Calculated properties

In experiments on GeO2 (rutile, P42/mnm), the band gap is 4.68 eV (10 K, optical absorption). r²SCAN+D3(BJ) gives germanium(IV) oxide (space group I4/m) a calculated direct band gap of 3.307 eV.
GW (G₀W₀@PBE) gives ordered Ga₀.₅Al₀.₅N (space group R3m) (under biaxial strain of +3% in the (0001) plane) a calculated direct band gap of 3.364 eV.
DFT (PBE) predicts that InGaSc₂N₄ (space group R3m) has a calculated direct band gap of 1.220 eV.
When Mg0.25Zn0.75O (alloy, P63mc) is measured, the band gap is 3.83 eV (film, optical absorption). DFT (PBE) predicts that ordered Mg₀.₂₅Zn₀.₇₅O (space group P3m1) has a calculated direct band gap of 1.072 eV.
Experiment gives unstrained ZnS (2H, P63mc) a band gap of 3.91 eV (2 K, gap at Gamma). SCAN predicts that wurtzite zinc monosulfide (space group P6₃mc) ((10-10) biaxial strain, ε∥ = +1.5%, ε⊥ = 0) has a calculated direct band gap of 2.574 eV.
Experimentally, unstrained WMoSe4 (alloy, P63/mmc) has a smallest direct gap of 1.56 eV (optical absorption at room temperature). GFN1-xTB (tight binding) predicts that WMoSe4 (space group P-3m1) (+4.5% biaxial strain in the (0001) plane) has a calculated direct band gap of 0.883 eV.
HSE06@PBE predicts that MgSiSb2 (space group I-42d) has a calculated direct band gap of 1.435 eV.
PBE+D3(BJ) predicts that BaGa₂As₂ (space group P2₁/c) has a calculated direct band gap of 1.268 eV.
Experimentally, In0.5Al0.5P (alloy, F-43m) has a smallest direct gap of 2.61 eV (film, 6e+17 carriers per cm³, p-type cladding layer in laser structure, photoreflectance). HSE06@PBE gives ordered In₀.₅Al₀.₅P (space group P-4m2) (cell parameters taken from GaAlP₂) a calculated direct band gap of 2.440 eV.
Experiment gives unstrained C (diamond, Fd-3m) a smallest direct gap of 7.02 eV (single crystal, 295 K, type IIb, optical). GW (G₀W₀@PBE) gives diamond (carbon) (under biaxial strain of -2% in the (001) plane) a calculated direct band gap of 7.306 eV.
Measurements on Mg0.5Zn0.5O (alloy, P63mc) find a band gap of 4.5 eV (film). DFT-LDA predicts that ordered Mg₀.₅Zn₀.₅O (space group R-3m) (under uniaxial strain of +3% in the [11-20] direction, other dimensions fixed) has a calculated direct band gap of 2.285 eV.
WC gives cubic perovskite magnesium metastannate a calculated direct band gap of 2.121 eV.
DFT (PBEsol) predicts that Sr₂HgB₂O₆ (space group R-3m) (under biaxial strain of -2% in the (0001) plane) has a calculated direct band gap of 1.518 eV.
HSE06@PBE predicts that ZnSnO2 (space group P4mm) has a calculated direct band gap of 2.489 eV.
HSE06@PBE gives a 2D sheet of PbZrBr₆ (biaxially strained in plane by +3%) a calculated direct band gap of 4.130 eV.
HSE06 hybrid DFT predicts that CdHgTe2 (space group P-4m2) (at 4 GPa) has a calculated direct band gap of 0.875 eV.
HSE06@PBE gives SnSi₂O₆ (space group C2) (-1% [001] uniaxial strain) a calculated direct band gap of 5.443 eV.
revPBE predicts that CuAlC₂O₆ (space group R-3) has a calculated direct band gap of 1.364 eV.
HSE06 hybrid DFT gives a 2D sheet of moly disulfide a calculated direct band gap of 2.311 eV.
GLLB-SC predicts that ordered GeS₀.₅Te₀.₅ (space group Cm) (under biaxial strain of -1% in the (001) plane) has a calculated direct band gap of 0.959 eV.
Experiment gives Rb3Sb (β, Fm-3m) a band gap of 1.0 eV. PBE0@PBE gives hexagonal Rb3Sb (space group P63/mmc) a calculated direct band gap of 1.423 eV.
DFT (PBEsol) predicts that HfZrTi₂O₈ (space group C222) (under uniaxial strain of +3% in the [010] direction, other dimensions fixed) has a calculated direct band gap of 2.292 eV.
HSE06@PBE predicts that Lu₂CaS₄ (space group Fd-3m) has a calculated direct band gap of 3.714 eV.
GW (G₀W₀@PBE) predicts that GeSi3 (space group R3m) (+3% biaxial strain in the (0001) plane) has a calculated direct band gap of 0.880 eV.
Experiment gives unstrained MgSiO3 (enstatite, Pbca) a band gap of 8.8 eV (300 K, normal-incidence specular reflectance). HSE06@PBE gives MgSiO3 (space group R3c) (+3% uniaxial strain along [0001]) a calculated direct band gap of 6.588 eV.
When Si3N4 (cubic spinel, Fd-3m) is measured, the band gap is 4.8 eV (powder, soft X-ray absorption and emission spectroscopy). LAK gives beta-trisilicon tetranitride a calculated direct band gap of 5.551 eV.
HSE06@PBE gives MgCd₄Zn₃O₈ (space group Pm) (-1.2% [001] uniaxial strain) a calculated direct band gap of 1.809 eV.
PBE0@PBE gives Cd2Zn2S3Se (space group P3m1) (+3% biaxial strain in the (0001) plane, other dimensions held) a calculated direct band gap of 2.835 eV.
HSE06@PBE predicts that ordered WS₁.₅Te₀.₅ (space group P3m1) has a calculated direct band gap of 1.394 eV.
PW91 predicts that InScO₃ (space group P6₃/mmc) has a calculated direct band gap of 2.082 eV.
HSE06@PBE predicts that zirconium disulphide (space group P-3m1) (under biaxial strain of -0.75% in the (0001) plane) has a calculated direct band gap of 2.534 eV.
DFT (PBEsol) predicts that MgInAlO4 (space group R3m) (at 3 GPa) has a calculated direct band gap of 2.706 eV.